Computed values

[revPBE+D3(BJ)] CaSi2Ge2 (P-3m1): formation enthalpy = -0.16 eV/atom
[PBEsol] chalcopyrite lithium indium telluride: density ρ = 4.826 g cm⁻³, ⟨dNN⟩ = 2.746 Å, unit cell dimension a = 6.419 Å, c = 12.59 Å, In-site bond length averaged over the 4 nearest neighbours = 2.796 Å [measured: density 4.87 g/cm³ (tetragonal), a = 6.398, c = 12.46 Å (chalcopyrite)]
[r²SCAN] antifluorite potassium selenide: volume = 37.8 Å3/atom [measured: volume 37.69 Å³/atom (diffraction)]
[PW91] WRe (Pm-3m) (remark: doubtful): Fermi-surface average of vF = 6.014 10⁵ m/s